{"compound": "B2 CoFe", "space_group": "Pm-3m", "system": "pressurized to 6 GPa", "method": "DFT (PBEsol)", "remark": "without LO-TO splitting", "top zone-centre optical mode [cm^-1]": 269}
{"compound": "TiSn3O8", "space_group": "Immm", "system": "-1.5% strain applied along the [100] axis", "method": "DFT (PBE)", "remark": "without LO-TO splitting", "top zone-centre optical mode [cm^-1]": 721}
{"compound": "GaAlN2", "space_group": "R3m", "method": "SevenNet-0 (machine-learned potential)", "remark": "without LO-TO splitting", "top zone-centre optical mode [cm^-1]": 670}
{"compound": "TaVGe2Si2", "space_group": "Cm", "method": "PET-OMAD-S (machine-learned potential)", "remark": "without LO-TO splitting", "top zone-centre optical mode [cm^-1]": 351}
{"compound": "cubic trilithium bismuthide", "space_group": "Fm-3m", "system": "-2.25% strain along [111], no Poisson relaxation", "method": "PBE+D3(BJ)", "remark": "without LO-TO splitting", "top zone-centre optical mode [cm^-1]": 400}
{"compound": "NbMo3", "space_group": "Pm-3n", "method": "MACE-MPA-0 (machine-learned potential)", "remark": "without LO-TO splitting", "top zone-centre optical mode [cm^-1]": 166}
{"compound": "CoNi2Al6", "space_group": "P-3m1", "method": "SevenNet-0 (machine-learned potential)", "remark": "without LO-TO splitting", "top zone-centre optical mode [cm^-1]": 291}
{"compound": "2H-carborundum", "method": "DFT (PBEsol)", "remark": "without LO-TO splitting", "top zone-centre optical mode [cm^-1]": 824, "experimental value": "SiC (3-layer polytype, F-43m): highest zone-centre phonon 795 cm⁻¹ (Raman)"}
{"compound": "VTaN2", "space_group": "P-3m1", "method": "DFT-LDA", "remark": "without LO-TO splitting", "top zone-centre optical mode [cm^-1]": 611}
{"compound": "Mg2AsCl", "space_group": "R3m", "method": "MACE-MPA-0 (machine-learned potential)", "remark": "doubtful: it relaxed to a cell whose proportions differ from the given one's by over 8%; without LO-TO splitting", "top zone-centre optical mode [cm^-1]": 341}
{"compound": "Se (elemental selenium)", "space_group": "P3121", "system": "+1.5% isotropic strain within the (0001) plane", "method": "PBE+D3(BJ)", "remark": "without LO-TO splitting", "top zone-centre optical mode [cm^-1]": 206, "experimental value": "unstrained Se (trigonal, P3121): highest zone-centre phonon 237 cm⁻¹ (A1 Raman)"}
{"compound": "Al4P3As", "space_group": "I-42m", "method": "DFT (PBEsol)", "remark": "without LO-TO splitting", "top zone-centre optical mode [cm^-1]": 428}
{"compound": "L10 PtPd", "space_group": "P4/mmm", "system": "+1.5% biaxial strain in the (001) plane, other dimensions held", "method": "PET-OMat-S (machine-learned potential)", "remark": "without LO-TO splitting", "top zone-centre optical mode [cm^-1]": 185}
{"compound": "TiAsCl", "space_group": "P3m1", "system": "+3% isotropic strain within the (0001) plane", "method": "optB88-vdW", "remark": "without LO-TO splitting", "top zone-centre optical mode [cm^-1]": 302}
{"compound": "cubic antiperovskite Ca3NAs", "method": "SevenNet-0 (machine-learned potential)", "remark": "without LO-TO splitting", "top zone-centre optical mode [cm^-1]": 314}
{"compound": "SnGeO4", "space_group": "Cmmm", "system": "-2% isotropic strain within the (001) plane", "method": "DFT (PBE)", "remark": "without LO-TO splitting", "top zone-centre optical mode [cm^-1]": 780}